Calculated properties

Hf4S7Se [R3m] by DFT-PBE -> formation enthalpy -1.5 eV/atom
Be$_3$ZnSe$_4$ [P3m1] by DFT-PBE (remark: doubtful: it includes the strain energy of another functional's geometry) -> formation enthalpy -0.7 eV/atom
hexagonal MnFeP [P-62m] by DFT-PBEsol -> formation enthalpy -0.6 eV/atom
PbZnSSe [P3m1] by DFT-PBEsol -> formation enthalpy -0.5 eV/atom
V$_2$Al$_5$Ge$_5$ [Cmcm] by DFT-PBE -> formation enthalpy -0.1 eV/atom
Sn2SbAuTe5 [P3m1] by DFT-PBE -> formation enthalpy -0.1 eV/atom
VMoN2 [P63/mmc] by vdW-DF2 (remark: doubtful: it includes the strain energy of another functional's geometry) -> formation enthalpy -0.9 eV/atom
ferroelectric LiNbO$_3$ by DFT-PBEsol (remark: doubtful: it includes the strain energy of another functional's geometry) -> formation enthalpy -2.6 eV/atom; vs expt.: formation enthalpy = -1342 kJ/mol (rhombohedral, powder, 298 K, oxide melt solution calorimetry with thermochemical cycle)
Cs2ZrBrI5 [I4mm] by DFT (LDA) -> formation enthalpy -1.7 eV/atom
MgZn$_2$O$_3$ [Cmc2$_1$], Cmc21 ordering, 44% unlike pairs by DFT-PBE -> formation enthalpy -1.9 eV/atom
Sc$_3$Ga$_2$AlN$_6$ [P3m1] by AM05 (remark: doubtful: it includes the strain energy of another functional's geometry) -> formation enthalpy -1.4 eV/atom
VO$_2$ [Imma] by DFT-PBEsol (remark: doubtful: it includes the strain energy of another functional's geometry) -> formation enthalpy -2.4 eV/atom; vs expt.: VO2 (α): formation enthalpy = -713.7 kJ/mol (298 K)